First-principles data

ordered Sn0.5Si0.5C (space group P63mc, no. 186), neutral Si monovacancy (V_{Si}), simulation box of 32 atoms by r2SCAN (remark: doubtful: the cell, or its vacuum, may be too small for this result) → calculated largest energy gap near the Fermi level 0.773 eV, calculated energy separation between the highest filled and lowest empty states 0.773 eV
ordered GaTe0.25Se0.25S0.5 (space group P3m1, no. 156), neutral S monovacancy (V_{S}) (site 1 of 2), simulation box of 32 atoms by HSE06 → calculated largest energy gap near the Fermi level 0.399 eV, calculated energy separation between the highest filled and lowest empty states 0.399 eV
gamma-magnesium orthosilicate by LAK → calculated largest energy gap near the Fermi level 6.227 eV, calculated energy separation between the highest filled and lowest empty states 6.227 eV [lab value: Mg2SiO4 (forsterite, Pnma): optical gap 7.5 eV (single crystal, onset of absorption, possibly excitonic, band gap may be higher, optical transmission)]
WSe2 (space group P63/mmc), under -1.2% of biaxial strain in the (0001) plane by PBEsol0 → calculated largest energy gap near the Fermi level 2.111 eV, calculated energy separation between the highest filled and lowest empty states 2.111 eV [lab value: unstrained WSe2 (P63/mmc): band gap 1.22 eV (indirect)]
ordered Cd0.25Zn0.75O (space group P3m1, no. 156) by HSE06@PBE → calculated largest energy gap near the Fermi level 1.799 eV, calculated energy separation between the highest filled and lowest empty states 1.799 eV [lab value: Cd0.25Zn0.75O (alloy, P63mc): band gap 2.46 eV (film, near-band-edge luminescence)]
ordered W0.25Mo0.75Te2 (space group P-6m2, no. 187), Se incorporated on the Te sublattice (Se_{Te}) (site 2 of 4), 1 of 24 replaced by r2SCAN+rVV10 → calculated largest energy gap near the Fermi level 0.832 eV, calculated energy separation between the highest filled and lowest empty states 0.832 eV
chalcopyrite ZnGeP2 (space group I-42d), Au substituting for Zn, 25% Au by PBEsol → calculated largest energy gap near the Fermi level 0.676 eV, calculated energy separation between the highest filled and lowest empty states 0.000 eV [lab value: undoped ZnGeP2 (chalcopyrite, I-42d): band gap 2.2 eV (0 K, direct)]
zinc-blende gallium(III) nitride (space group F-43m, no. 216), Si incorporated on the Ga sublattice (Si_{Ga}), 1 of 16 replaced by PBE → calculated largest energy gap near the Fermi level 1.596 eV, calculated energy separation between the highest filled and lowest empty states 0.000 eV [lab value: undoped GaN (zincblende, F-43m): band gap 3.3 eV (low temperature)]
ScGa2AlN4 (space group P-42m), neutral Al-on-Sc antisite, 32-atom cell by HSE06 → calculated largest energy gap near the Fermi level 3.909 eV, calculated energy separation between the highest filled and lowest empty states 3.909 eV
Ga2AlP3 (space group P3m1, no. 156), Sn incorporated on the Ga sublattice (Sn_{Ga}) (site 2 of 2), 1 of 8 replaced by PBEsol+D3(BJ) → calculated largest energy gap near the Fermi level 1.205 eV, calculated energy separation between the highest filled and lowest empty states 0.000 eV
InGaSe2 (space group R3m) by LDA → calculated largest energy gap near the Fermi level 0.244 eV, calculated energy separation between the highest filled and lowest empty states 0.244 eV
ordered W0.25Mo0.75Se0.25Te1.75 (space group P3m1, no. 156) by HSE06@PBE → calculated largest energy gap near the Fermi level 0.903 eV, calculated energy separation between the highest filled and lowest empty states 0.903 eV
ordered HfS1.5Se0.5 (space group P3m1, no. 156), neutral Se monovacancy (V_{Se}), simulation box of 24 atoms by HSE06 → calculated largest energy gap near the Fermi level 1.293 eV, calculated energy separation between the highest filled and lowest empty states 0.334 eV, total magnetization of the cell 0.000 μ_B, maximum spin magnetic moment on a single atom 0.001 μ_B
Be3CdS2Te2 (space group R3m, no. 160) by HSE06@PBE → calculated largest energy gap near the Fermi level 2.101 eV, calculated energy separation between the highest filled and lowest empty states 2.101 eV
GaAl5N6 (space group P31m, no. 157), As incorporated on the N sublattice (As_{N}) (site 1 of 3), 1 of 18 replaced by HSE06@PBE → calculated largest energy gap near the Fermi level 3.410 eV, calculated energy separation between the highest filled and lowest empty states 3.410 eV
ordered ZnS0.5Te0.5 (space group R3m, no. 160) by RPBE → calculated largest energy gap near the Fermi level 0.517 eV, calculated energy separation between the highest filled and lowest empty states 0.517 eV [lab value: ZnS0.5Te0.5 (alloy): band gap 2.36 eV]
BaZnBO3F (space group P-6), neutral F vacancy, 28-atom cell by HSE06@PBE → calculated largest energy gap near the Fermi level 2.729 eV, calculated energy separation between the highest filled and lowest empty states 1.161 eV, total magnetization of the cell 1 μ_B, maximum spin magnetic moment on a single atom 0.102 μ_B [lab value: undoped BaZnBO3F (P-6): optical gap 5.56 eV (UV cut-off)]
wurtzite-stannite copper cadmium germanium sulfide (space group Pmn21, no. 31), Br incorporated on the S sublattice (Br_{S}) (site 2 of 3), Br doping level: 12.5% by HSEsol → calculated largest energy gap near the Fermi level 0.550 eV, calculated energy separation between the highest filled and lowest empty states 0.000 eV [lab value: undoped Cu2CdGeS4 (Pmn21): band gap 2.04 eV (powder, external quantum efficiency edge)]
InAlAsBi (space group P3m1, no. 156), Ga incorporated on the Al sublattice (Ga_{Al}), 1 of 9 replaced by B3LYP → calculated largest energy gap near the Fermi level 0.734 eV, calculated energy separation between the highest filled and lowest empty states 0.734 eV
ZrTiO4 (space group Pnc2) by PBEsol0 → calculated largest energy gap near the Fermi level 5.480 eV, calculated energy separation between the highest filled and lowest empty states 5.480 eV [lab value: ZrTiO4 (alloy, Pbcn): band gap 3.65 eV (diffuse reflectance at room temperature)]
ordered In0.5Al0.5P0.5Sb0.5 (space group Pmm2, no. 25) by r2SCAN+D3(BJ) → calculated largest energy gap near the Fermi level 0.643 eV, calculated energy separation between the highest filled and lowest empty states 0.643 eV
ordered In0.5Al0.5P0.5As0.5 (space group Pmm2, no. 25) by LDA → calculated largest energy gap near the Fermi level 0.880 eV, calculated energy separation between the highest filled and lowest empty states 0.880 eV
Cs3La3Si2I4 (space group Cc, no. 9) by AM05 → calculated largest energy gap near the Fermi level 0.598 eV, calculated energy separation between the highest filled and lowest empty states 0.598 eV
Si6C5Ge (space group P31m), Pb substituting for Si (site 3 of 3), 1 in 18 by HSE06@PBE → calculated largest energy gap near the Fermi level 1.945 eV, calculated energy separation between the highest filled and lowest empty states 1.945 eV